{"compound": "tetragonal B₂AlPSb₂", "space_group": "I4̄m2", "method": "rSCAN", "density of states within about 0.2 eV of the Fermi energy [states/eV per atom]": 0.165}
{"compound": "wurtzite zinc(II) selenide", "space_group": "P6₃mc", "system": "at 0.5 GPa", "method": "mBJ", "CBM effective mass [m_e]": 0.20, "lab value": "ZnSe (F-43m) at ambient pressure: electron mass 0.14 m_e (298 K)"}
{"compound": "zinc-blende BP", "space_group": "F-43m", "system": "at 10 GPa", "method": "HSE06@PBE", "calculated direct gap E_g,dir [eV]": 4.422, "lab value": "BP (F-43m): smallest direct gap 4.25 eV (film, photo- and electroreflectance)"}
{"compound": "cubic zinc(II) oxide", "space_group": "F4̄3m", "system": "-1% biaxial strain in the (001) plane", "method": "Tersoff (force field)", "volume [Å^3/atom]": 11.7, "lab value": "unstrained ZnO (P63mc): volume 11.90 Å³/atom (293 K, diffraction)"}
{"compound": "rock-salt RbI", "space_group": "Fm-3m", "method": "DFT (PBE)", "volume [Å^3/atom]": 52.5, "lab value": "volume 49.21 Å³/atom (diffraction)"}
{"compound": "NiAs-type ScTe", "space_group": "P63/mmc", "method": "DFT (PBEsol)", "electrical resistivity at 300 K [μΩ·cm]": 48.0}
{"compound": "hexagonal niobium diboride", "method": "DFT (PBE)", "volume [Å^3/atom]": 9.3}
{"compound": "cubic PbNi₃", "space_group": "Pm3̄m", "method": "DFT (PBEsol)", "volume [Å^3/atom]": 13.2}